Simulation summary

hexagonal GST-225 by HSE06 hybrid DFT → computed band gap 0.16 eV [measured: optical gap = 0.5 eV (hexagonal)]
rubidium niobium chloride (Rb₂NbCl₆) (space group I4/mmm, #139) by r2SCAN meta-GGA → net moment 0.00 μB per atom
BaThO3 (space group I4/mcm) by r2SCAN meta-GGA → volume 18.4 Å³ per atom [measured: BaThO3 (Pm-3m): volume = 17.98 Å³/atom (diffraction)]
Tl₂SbBr₅ (space group P2₁, #4) by DFT (PBE) → density 4.64 g/cm³, energy above competing phases 18 meV/atom, cohesive energy 2.45 eV/atom
LiCr5S8 (space group P-1) by r2SCAN meta-GGA → largest atomic moment 2.75 μB, magnetisation 0.00 T, lead of parallel spins over the best other order -19 meV per magnetic atom
calcite-type VBO3 (space group R-3c) by r2SCAN meta-GGA → volume 8.9 Å³ per atom [measured: volume = 8.64 Å³/atom (diffraction)]
BeZnSi₂As₄ (space group I4̄2m, #121) by r2SCAN meta-GGA → volume 20.1 Å³ per atom
Mn2Ag15O3 (space group Cm) by r2SCAN meta-GGA → density 9.39 g/cm³, energy above competing phases 58 meV/atom, cohesive energy 3.36 eV/atom, states at Fermi level 0.25 per eV per atom
strontium rhenium technetium oxide (Sr₂ReTcO₆) (space group P2₁/c, #14) by r2SCAN meta-GGA → largest atomic moment 1.42 μB, magnetisation 0.00 T
Lu₃CuZn₂In₃H (space group P6̄, #174), without spin polarization by r2SCAN meta-GGA → energy of formation -0.47 eV per atom
hexagonal mercury oxide by HSE06 hybrid DFT → computed least direct gap 2.61 eV
lithium gold oxide (Li₃AuO₂) (space group Ibam, #72) by r2SCAN meta-GGA → volume 10.5 Å³ per atom
NaCu2Sb2 (space group P4/nmm) by r²SCAN+rVV10 → computed band gap 0.00 eV
gold tantalum sulfide (Au₃TaS₄) (space group R3, #146) by r²SCAN+rVV10 → density 8.20 g/cm³, energy above competing phases 140 meV/atom, cohesive energy 4.37 eV/atom
Cs2IrF6 (space group P-3m1) by DFT (PBE) → volume 20.3 Å³ per atom [measured: volume = 18.78 Å³/atom (296 K, diffraction)]
intermetallic Ti₂Ag (space group I4/mmm, #139) by r2SCAN meta-GGA → density 6.60 g/cm³, energy above competing phases -7 meV/atom, cohesive energy 4.12 eV/atom, states at Fermi level 0.54 per eV per atom
FeSbO4 (space group I41md) by r²SCAN+U → bulk modulus 206 GPa
cesium rubidium osmium oxide (Cs₂RbOsO₆) (space group Fmm2, #42) by r2SCAN meta-GGA → volume 19.7 Å³ per atom
cesium iron nickel selenide (CsFe₂Ni₄Se₂) (space group P4/mmm, #123) by DFT (PBE) → net moment 0.00 μB per atom
sodium lithium zinc oxide (NaLiZnO₂) (space group P3m1, #156) by AFQMC on cohesion (with the RPA's size correction) → cohesive energy by AFQMC 3.71 eV per atom, share of the cohesive energy that comes from correlation 40 %
lutetium tantalum nitride (LuTaN₂) (space group Fm3̄m, #225) by r2SCAN meta-GGA → energy of formation -0.57 eV per atom
intermetallic BaLaTl₂ (space group Fm3̄m, #225) by r²SCAN+rVV10 → bulk modulus 40 GPa
titanium vanadium arsenide (Ti₂VAs₂) (space group I4/mmm, #139) by r2SCAN meta-GGA → bulk modulus 139 GPa
CsWCl6 (space group C2/c) by r²SCAN+U+rVV10 (remark: the magnetic order is undecided) → net moment 0.00 μB per atom